Simulation summary

r2SCAN gives BeZn3SSe3 (P3m1, no. 156) a hole effective mass (harmonic mean over directions) of 0.399 mₑ.

r²SCAN+SOC gives Tl2Ga2AlAs5 (I-4m2, no. 119) an atomic volume of 26 Å3/atom.

r2SCAN predicts that BaBe2As2 (I4/mmm, no. 139) has an E_f of -0.8 eV per atom.

HSE06 predicts that Au2CdSiSe3Te (Cm, no. 8) has a calculated Eg (direct) of 0.778 eV.

vdW-DF2 gives KHBr2 (R-3m) (remark: doubtful: it relaxed to a cell whose proportions differ from the given one's by over 8%) a conduction-band effective mass of 0.37 mₑ.

HSE03+SOC gives CaLaPtCu (P3m1) an electronic density of states near the Fermi level (within about 0.2 eV) of 0.440 states/eV per atom and an average Fermi velocity of 4.123 10⁵ m/s.

MACE-MPA-0+D3(BJ) (machine-learned potential) gives MgSnO3 (Cmcm, no. 63) an atomic volume of 11 Å3/atom.

r2SCAN gives FeTaF6 (Fm-3m, no. 225) (-2% uniaxial strain along [001]) a calculated density of 4.496 g/cm^3, a ⟨dNN⟩ of 1.957 Å, a shortest Ta–neighbor distance in the first coordination shell of 1.952 Å, a longest Ta bond length in the first coordination shell of 1.971 Å and a mean transverse normal strain of 1.065 %.

HISS predicts that YScSbAsO8 (I-4m2) has a hole effective mass (harmonic mean over directions) of 1.654 mₑ, a shear modulus (VRH average) of 64.68 GPa, a VRH-averaged elastic modulus E of 170.8 GPa, a single-crystal elastic constant C11 of 266.4 GPa, a single-crystal elastic constant C12 of 79.64 GPa and a single-crystal elastic constant C13 of 108.9 GPa.

PBEsol predicts that TlInBr3 (R3) has an atomic volume of 35 Å3/atom.

PBEsol gives ThCr2Si2-type BaRu2As2 an atomic volume of 21 Å3/atom.

r²SCAN+SOC predicts that GeSn2 (P3m1, no. 156) has an electronic density of states near the Fermi level (within about 0.4 eV) of 0.110 states/eV per atom.

r2SCAN predicts that ordered Cd0.4Hg0.6S0.2Te0.8 (R3m, no. 160) has a lattice parameter a of 4.553 Å, a c-axis lattice parameter of 55.66 Å, a calculated density of 6.825 g/cm^3 and a ⟨dNN⟩ of 2.753 Å.

HSE06 gives PbSn2ZnS4 (Cm, no. 8) an atomic volume of 26 Å3/atom.

PET-OMat-S (machine-learned potential) gives zinc-blende BAs (+1% biaxial strain in the (110) plane) an atomic volume of 14 Å3/atom. Experiment gives unstrained BAs (F-43m) a volume of 13.63 Å³/atom (diffraction).

r²SCAN+D3(BJ) gives InSbS3 (C2/m) (-0.5% biaxial strain in the (100) plane) a calculated band gap of 1.3 eV.

rVV10 gives Zr3PtS4Se2Te2 (P1, no. 1) (remark: without LO-TO splitting) an ω_max(Γ) of 312 cm⁻¹.

HSEsol predicts that Ta2ZnAl (Amm2, no. 38) (+2% biaxial strain in the (001) plane) has a calculated band gap of 0.0 eV.

r2SCAN predicts that Li2GaBS4 (I-4, no. 82) has a conduction-band effective mass of 0.46 mₑ.

PBEsol gives BeCd3Te2Se2 (Cmm2, no. 35) (remark: doubtful) an ε(0) of 11.

r2SCAN predicts that KNaCdS2 (P2/c, no. 13) has a conduction-band effective mass of 0.35 mₑ.

r²SCAN+rVV10 predicts that RuIrGa2 (Fm-3m, no. 225) has an electronic density of states near the Fermi level (within about 0.2 eV) of 0.264 states/eV per atom and an average Fermi velocity of 8.898 10⁵ m/s.

r2SCAN gives Cd3Sn3Se2Te4 (C2/m, no. 12) a calculated density of 6.588 g/cm^3, a ⟨dNN⟩ of 2.979 Å, a lattice parameter a of 18.77 Å, a b of 4.345 Å, a c-axis lattice parameter of 8.639 Å and an interaxial angle β in the conventional cell of 102.9 degrees.

optB88-vdW predicts that KPd2H (Fd-3m, no. 227) has a νH of 0.376, a longitudinal acoustic velocity (polycrystalline average) of 3.679 km/s, a transverse sound velocity vt of the polycrystalline aggregate of 1.638 km/s and a Debye temperature derived from elastic moduli of 211.8 K.